Simulation summary

HSE06 predicts that zinc-blende ZnS [F-43m] (-1% biaxial strain in the (001) plane) has a calculated band gap of 3.50 eV. In experiments on unstrained ZnS (cubic, F-43m), the band gap is 3.8 eV (single crystal).

mBJ predicts that orthorhombic PtRb2Se2 [Immm] has a calculated band gap of 1.60 eV.

PBEsol predicts that Cr3Si-type Nb3Os has a calculated band gap of 0.00 eV. Experimentally, it has a band gap of 0 eV (A15, a metal, no gap).

GW (G0W0 from PBE) predicts that trigonal ordered Sc0.25In0.75N [P3m1] has a calculated band gap of 1.06 eV.

r²SCAN gives rock salt OZn [Fm-3m] a calculated band gap of 1.54 eV. Measurements on OZn (P63mc) find a band gap of 3.25 eV.

GW (G0W0 from PBE) predicts that cubic ordered Mg0.75Zn0.25O [Pm-3m] has a calculated band gap of 4.45 eV.

LDA (VWN) predicts that purple gold (Al2Au) (under 2.5 GPa pressure) has a calculated band gap of 0.00 eV. When Al2Au (Fm-3m) at ambient pressure is measured, the band gap is 0 eV (a metal, no gap).

mBJ gives Sc2GaN3 [I4/mmm] (-4.5% uniaxial strain along [001]) a calculated band gap of 1.42 eV.

PBEsol gives rhombohedral CGe [R-3m] (-2.4% (0001) biaxial strain) (remark: doubtful: the gap is so narrow that the bands may be crossed or inverted) a calculated band gap of 0.06 eV.

r²SCAN gives cubic BNi2Ti [Fm-3m] a calculated band gap of 0.00 eV.

TPSS predicts that rock-salt SrTe [Fm-3m] has a calculated band gap of 1.82 eV. Measurements on SrTe (Fm-3m) find a smallest direct gap of 3.6 eV (optical spectroscopy).

PBEsol gives matlockite-type BaFCl [P4/nmm] (at 3 GPa) a calculated band gap of 5.11 eV.

HSE06@PBE gives calcite (CCaO3) (under 20 GPa pressure) a calculated band gap of 7.32 eV.

PBEsol predicts that akimotoite (MgSiO3) [R-3] (at 9 GPa) has a calculated band gap of 6.52 eV. When MgSiO3 (enstatite, Pbca) at ambient pressure is measured, the band gap is 8.8 eV (300 K, normal-incidence specular reflectance).

HSE06 gives orthorhombic As2Os [Pnnm] (using the FeAs2 cell parameters) a calculated band gap of 1.42 eV. In experiments on unstrained As2Os (Pnnm), the optical gap is 0.9 eV (300 K, direct).

HSE06 gives wurtzite AlN [P63mc] (+2% biaxial strain in the (0001) plane, other dimensions held) a calculated band gap of 5.01 eV. Measurements on unstrained AlN (wurtzite, P63mc) find a band gap of 6.23 eV (direct).

r²SCAN gives tetragonal AlAs3Ga2 [I-4m2] (+1.5% uniaxial deformation along [100]) a calculated band gap of 1.25 eV.

PBEsol+D3(BJ) gives AlSb a calculated band gap of 1.16 eV. Experiment gives it a band gap of 1.65 eV (zincblende).

PBEsol predicts that cubic B4N3P [P-43m] has a calculated band gap of 1.53 eV.

PBEsol gives tetragonal GaIn2P3 [I-4m2] a calculated band gap of 0.76 eV.

optB88-vdW predicts that rhombohedral ordered Ga0.5Al0.5N [R3m] has a calculated band gap of 2.53 eV.

LDA gives trigonal HfNbSi [P3m1] (using the HfMoSi cell parameters) a calculated band gap of 0.00 eV.

PBE gives alpha-Sn (-3% biaxial strain parallel to (001), zero out-of-plane strain) a calculated band gap of 0.00 eV. In experiments on unstrained Sn (α, Fd-3m), the band gap is 0.0 eV (0 K).

GW (G0W0 from PBE) predicts that cubic Se4Tl3V [I-43m] has a calculated band gap of 2.69 eV.

optB86b-vdW predicts that rock salt TeZn has a calculated band gap of 0.00 eV. Experiment gives TeZn (zincblende, F-43m) a band gap of 2.3 eV.

HSE06@PBE predicts that tetragonal BGaP2 [P-4m2] has a calculated band gap of 1.01 eV.

LDA gives trigonal Al3Pt2 [P-3m1] (-0.5% uniaxial deformation along [0001]) a calculated band gap of 0.00 eV.

HSE06@PBE predicts that BeZnS2 [P3m1] (-3% biaxial strain in the (0001) plane) has a calculated band gap of 3.91 eV.

HSE06@PBE predicts that zinc-blende InP [F-43m] (-0.75% biaxial strain in the (001) plane) has a calculated band gap of 1.35 eV. Experiment gives unstrained InP (cubic (-43m), F-43m) a band gap of 1.35 eV.

r²SCANh predicts that tetragonal ordered Sc0.5In0.5N [P-4m2] (+2.4% uniaxial deformation along [001]) has a calculated band gap of 2.26 eV.

PBE0@PBE gives InAl2BN4 [P-42m] a calculated band gap of 3.94 eV.

PBE predicts that beta-brass (CuZn) (+1% (111) biaxial strain) has a calculated band gap of 0.00 eV. Measurements on unstrained CuZn (Pm-3m) find a band gap of 0 eV (metallic, no gap).